Simulation summary

Bi$_{24}$O$_{41}$V$_2$ in P222, orthorhombic, Ti$_{V}$ defect; r2SCAN, against HSE06's band edges; defect's donor level, below the conduction-band bottom 2.11 eV; defect's acceptor level, above the valence-band top 0.69 eV; defect's deepest level, from the nearer band edge 0.69 eV; peak of the defect's emission 1.36 eV; defect's classical barrier to capture 0.55 eV
Mg2Cu in Fddd; r2SCAN (remark: −1.92 eV and −1.51 eV on other faces); adsorption energy of OH by r2SCAN -1.91 eV
α-Hf$_2$O$_9$P$_2$; HSE06; calculated least direct gap 6.97 eV; calculated band gap with spin-orbit coupling 6.76 eV
Bi$_6$MoO$_{12}$ in R$\bar{3}$, rhombohedral, Zn$_{i}$ defect; r2SCAN, against HSE06's band edges; defect's deepest level, from the nearer band edge 0.18 eV
B33 NiTi; r2SCAN; bulk modulus 168 GPa [measured: NiTi (B2, Pm-3m): bulk modulus 140 GPa]
Bi$_8$Ca$_3$Pd$_4$ in Pbam, orthorhombic; revTPSS; volume 25.5 Å³/atom [measured: volume 25.50 Å³/atom (diffraction)]
AuRuSc$_2$(110) slab in Fm$\bar{3}$m, cubic; r2SCAN+rVV10; surface energy 1.68 J/m2
monoclinic AsFeO$_4$(011) slab in P2$_1$/c, monoclinic; r2SCAN+U; surface energy 0.74 J/m2